GGA-PBEsol run on monoclinic Y₆PSe₃S₂ [C2/m] finished: bulk modulus = 90 GPa
r²SCAN run on rhombohedral LiBa₅Nb₄O₁₅ [R-3m] finished: lattice constant a = 5.804 Å, lattice constant c = 35.74 Å; vs experimental value: a = 5.801, c = 35.675 Å (298 K, diffraction)
r2SCAN+rVV10 run on orthorhombic SrSnO₃ (strontium stannate) [Imma], vanadium substitutional on Sn, substituted fraction x = 1/6 (remark: doubtful: it includes the strain energy of another functional's geometry) finished: substitution energy = -2.16 eV
LDA run on NbSn3S8 [P3m1], I substituting for S (site 3 of 8), 1 in 24 finished: density of states within about 0.4 eV of the Fermi level = 0.298 states/eV per atom